Calculated properties

Q: What does PBE give for CuAl in P1̄ (-1% strain applied along the [001] axis)?
A: The V/N is 14.1 Å³ per atom.
In the lab, unstrained CuAl (C2/m) shows a volume of 14.03 Å³/atom (diffraction).

Task: estimate the PBEsol result for reidite (ZrSiO4) in I41/a.
Answer: static k value 15.7
When ZrSiO4 (zircon, I41/amd) is measured, the static permittivity is 12 (293 K).

Task: estimate the PBEsol result for Ga₂ScYO₆ in P2₁/c (biaxially strained by -3% in the (001) plane, cell otherwise fixed).
Answer: mean nearest-neighbour distance 1.878 Å, minimum first-shell distance around O 1.811 Å and d_max from O to its first coordination shell 2.193 Å

Task: estimate the PBEsol result for antifluorite Mg2Sn in Fm-3m.
Answer: Hill-averaged shear modulus GH 28.35 GPa, VRH Young's modulus 70.13 GPa, stiffness matrix element C11 76.88 GPa, stiffness matrix element C12 28.17 GPa, stiffness matrix element C44 31.38 GPa and Poisson's ratio (Hill) 0.237
Experiment gives it a shear modulus of 34.2 GPa (single crystal, isotropic average of measured single-crystal elastic constants), a C11 of 82.4 GPa, a C12 of 20.8 GPa (300 K) and a C44 of 36.6 GPa (sound velocities).